Computed values

We ran rVV10 on B2 CsBr and found that its average volume per atom is 39.1 Å³/atom.

When Ta4AlC3 (space group P63/mmc) is calculated with PBE0, the average volume per atom is 12.7 Å³/atom. In experiments on it, the volume is 12.64 Å³/atom (293 K, diffraction).